Calculations on monoclinic scandium tantalate [P21/c, no. 14] (ε_biax = -3.6% in the (001) plane) with DFT-PBE (remark: doubtful) yield an electron effective mass of 1.70 mₑ.
With DFT-PBE, we obtain for rhombohedral Cs2CdSe2O6 [R-3m, no. 166] a calculated bandgap of 3.44 eV.
With HSE03, we obtain for trigonal Cd2SSe [P3m1, no. 156] (fixed Hg2SSe cell) a calculated bandgap of 1.35 eV.
With SevenNet-0 (machine-learned potential), we obtain for monoclinic Bi4PO4Br [C2/m, no. 12] a wavenumber of the lowest-lying optical phonon at the Brillouin zone centre (negative if imaginary) of -35.62 cm⁻¹.
Calculations on Sn2GeSi3N8 [Pm] with PET-OMat-S (machine-learned potential) yield a wavenumber of the lowest-lying optical phonon at the Brillouin zone centre (negative if imaginary) of 81.92 cm⁻¹.
Calculations on CuAu-ordered Ga2AsP [P-4m2] (-4.5% biaxial strain in the (001) plane, other dimensions held) with PBE+D3(BJ) yield an electron effective mass of 0.33 mₑ.
With DFT-PBEsol, we obtain for trigonal Ce2NAs [P3m1, no. 156] a maximum atom-resolved spin moment of 0.791 μB.
Calculations on platinum with GFN1-xTB (tight binding) yield an atomic volume of 17.3 Å³/atom. In experiments on it, the volume is 15.08 Å³/atom (diffraction).
Calculations on InGaAlN3 [Cm] with WC (remark: doubtful) yield a harmonic average of the effective mass of holes over crystal directions of 0.499 mₑ.
With DFT-HSE06, we obtain for orthorhombic LaTi2AlO6 [Pmn21, no. 31] a calculated bandgap of 2.34 eV.
With PBE+D3(BJ), we obtain for hexagonal GeSiC2 [P-6m2, no. 187] (at p = 2 GPa) a (V − V0)/V0 of -4.889 %.
With HSE06@PBE, we obtain for rhombohedral Ru4GeSi3 [R3, no. 146] (ε_biax = -1% in the (0001) plane) (remark: doubtful: the step to a band edge, which was taken from another method's bands, may not hold here) a calculated smallest valence-to-conduction band gap at the same k-point of 0.299 eV.